Co5Pd3 [Pmm2] / PBEsol / density of states N(E) averaged over approximately E_F ± 0.2 eV: 1.045 states/eV per atom / spin polarisation near the Fermi level: -73.05 % / largest local spin magnetic moment μ_spin: 1.845 μB
Ag1 Co3 Cu4 [#8], [100], [010] shear strain component = +3.38% / PBEsol+DMFT / calculated energy gap: 0.0 eV
calcium dihydride [#225], biaxially strained by -1% in the (001) plane / r2SCAN0 / calculated energy gap: 1.9 eV
Bi5As4S [Immm] / PBEsol / density of states N(E) averaged over approximately E_F ± 0.2 eV: 0.446 states/eV per atom
Cd1 O10 V4 [#38] / HSE06 / average volume per atom: 15 Å3/atom
rhombohedral bismuth iron oxide [#161] / PBEsol / average volume per atom: 12 Å3/atom [experiment: volume = 12.40 Å³/atom (10 K, diffraction)]
Fe3 Mn3 Ni1 Pd1 [#12] / MACE-MPA-0 (machine-learned potential) / average volume per atom: 13 Å3/atom
Au2 Ge1 Mg1 S4 [#31] / PBEsol / calculated minimum direct band gap: 1.178 eV